First-principles data

Na2CdGeSe3S (space group Cm) by r²SCAN => reciprocal of the direction-averaged inverse hole effective mass 0.863 mₑ, Hill-averaged shear modulus GH 11.61 GPa, E_VRH 30.62 GPa, maximum zone-centre vibrational frequency of the computational cell 369.7 1/cm, energy relative to the composition-weighted average of Na2CdGeSe4 and Na2CdGeS4 in their I-42m forms 1.777 meV/atom, νH 0.319
bismuth arsenate (space group Pbcn) by r2SCAN+D3(BJ) => lowest optical phonon frequency at Γ (imaginary shown as negative) 33.22 1/cm, average ε∞ 4.835, polarization-averaged long-wavelength refractive index 2.199 [experimental value: BiAsO4 (tetrarooseveltite, scheelite type, I41/a): refractive index 2.2 (at 589 nm, mean index)]
HfTaNbAu (space group F-43m) by LDA => V/N 17.5 Å^3/atom
Ba4AsP11 (space group P1) by PET-OMat-S (machine-learned potential) => enthalpy of formation -0.65 eV/atom
La6AsP3Se2 (space group C2) by PET-OMat-S (machine-learned potential) => lowest optical phonon frequency at Γ (imaginary shown as negative) 85.67 1/cm
TiTa2V3N6 (space group P3m1), same cell size and shape as TiTa2Nb3N6 by GGA-PBEsol => density of states within about 0.4 eV of the Fermi energy 0.364 states/eV per atom, electron spin polarization in an energy window around EF -8.34 %, largest atomic spin magnetic moment 0.390 Bohr magnetons
MoMn2Al (space group Fm-3m), biaxially strained by -4.5% in the (001) plane, cell otherwise fixed by r²SCAN (remark: doubtful) => lowest optical phonon frequency at Γ (imaginary shown as negative) 190.4 1/cm
L10 MnPd (space group P4/mmm), -2.25% uniaxial strain along [110], other dimensions held by LDA (VWN) => net magnetic moment μ 0.00 μB/atom
MoPt2Au2 (space group P-3m1) by PBEsol+DMFT => maximum dynamically screened moment of a d shell in the paramagnetic state 0.140 Bohr magnetons, largest instantaneous d-electron local moment 1.779 Bohr magnetons, quasiparticle mass renormalisation 1.062
TaPd (space group P4/nmm), -3% biaxial strain in the (001) plane by r²SCAN => density of states within about 0.2 eV of the Fermi energy 0.495 states/eV per atom, energy difference ΔE with respect to the unstrained lattice 26.64 meV/atom, half-trace of the in-plane stress tensor (compression negative) -8.102 GPa
Sn2GeSiO8 (space group C2/m) by PET-MAD-S 1.6 (machine-learned potential) (remark: without LO-TO splitting) => maximum zone-center phonon frequency (no LO-TO splitting) 828 1/cm
AuInTeSe (space group P1) by LDA => V/N 26.3 Å^3/atom
Al3VO4Cl4 (space group Fmm2) by r2SCAN0 => largest atomic spin magnetic moment 1.643 Bohr magnetons
Na2CsNbO4 (space group I-42m), on the lattice of Na2TlNbO4 by GGA-PBEsol (remark: without LO-TO splitting) => maximum zone-center phonon frequency (no LO-TO splitting) 813 1/cm
Ge5SiN8 (space group R-3m) by r²SCAN => length of lattice vector a 5.755 Å, lattice parameter c 14.07 Å, ρ 6.211 g/cm³, mean distance to the closest neighbouring atom 1.904 Å
SrO2 (space group Cmcm) by r²SCAN => length of lattice vector a 5.156 Å, b-axis length 8.266 Å, lattice parameter c 4.893 Å, ρ 3.810 g/cm³, mean distance to the closest neighbouring atom 1.831 Å, minimum distance from O to its nearest neighbors 1.496 Å [experimental value: SrO2 (tetragonal, I4/mmm): density 4.78 g/cm³ (298 K)]
Mn2Fe2Ni (space group I4mm) by MEAM (force field) => V/N 11.9 Å^3/atom
La5Si (space group Cmmm) by PET-OMat-S (machine-learned potential) => V/N 31.5 Å^3/atom
B3 quicklime by HSE06+BSE => exciton binding energy (lowest direct state) 0.747 eV, lowest bright exciton energy 4.438 eV, refractive index n at 589 nm with electron-hole interaction 1.967 [experimental value: CaO (Fm-3m): refractive index 1.837 (single crystal, at 589 nm, 298 K)]
MnSiAl (space group P42/mmc) by HSE12s => density of states within about 0.2 eV of the Fermi energy 0.334 states/eV per atom, electron spin polarization in an energy window around EF 4.26 %, largest atomic spin magnetic moment 3.883 Bohr magnetons
SiGe (space group Cm), at 3 GPa by PET-OMAD-S (machine-learned potential) => lowest optical phonon frequency at Γ (imaginary shown as negative) 80.79 1/cm
ZrNbW2Ge2 (space group P4mm), same cell size and shape as ZrNbV2Ge2 by GGA-PBEsol => c-axis resistivity–mean free path product 18.99 10⁻¹⁶ Ω m²
CoGa2Al6 (space group P-62m) by HSE => calculated band gap 0.00 eV
BaTeSe2 (space group P4mm) by HSE => mean Fermi velocity ⟨vF⟩ 4.390 10⁵ m/s
CaInAlS4 (space group Cmcm) by PET-MAD-S 1.6 (machine-learned potential) => lowest optical phonon frequency at Γ (imaginary shown as negative) 36.56 1/cm, lattice thermal conductivity (κxx + κyy + κzz)/3 at 300 K 4.610 W/(m·K), κl,avg (300 K, no isotope scattering) 4.630 W/(m·K)
YCuZnAl2 (space group I4mm) by r²SCAN => density of states within about 0.2 eV of the Fermi energy 0.347 states/eV per atom
GaAlBi2 (space group I-42d) by GGA-PBEsol => incompressibility 42 GPa
lithium platinate (space group C2/m), 5 GPa by TASK => calculated minimum direct energy gap 2.717 eV [experimental value: Li2PtO3 (C2/m) at ambient pressure: band gap 2.3 eV (UV-visible reflectance)]
SrPt2SiAl (space group I-4m2) by GGA-PBEsol (remark: without LO-TO splitting) => maximum zone-center phonon frequency (no LO-TO splitting) 313 1/cm
Ag2Bi2SeSF4 (space group Amm2) by LDA (remark: doubtful: it relaxed to a cell whose proportions differ from the given one's by over 8%) => enthalpy of formation -1.30 eV/atom
2H-chromium disulfide, under +3.6% shear between [11-20] and [0001] by PET-MAD-S 1.6+D3(BJ) (machine-learned potential) (remark: without LO-TO splitting) => maximum zone-center phonon frequency (no LO-TO splitting) 507 1/cm
titanium trialuminide (space group Pm-3m), 12 GPa by r²SCAN (remark: without LO-TO splitting) => maximum zone-center phonon frequency (no LO-TO splitting) 416 1/cm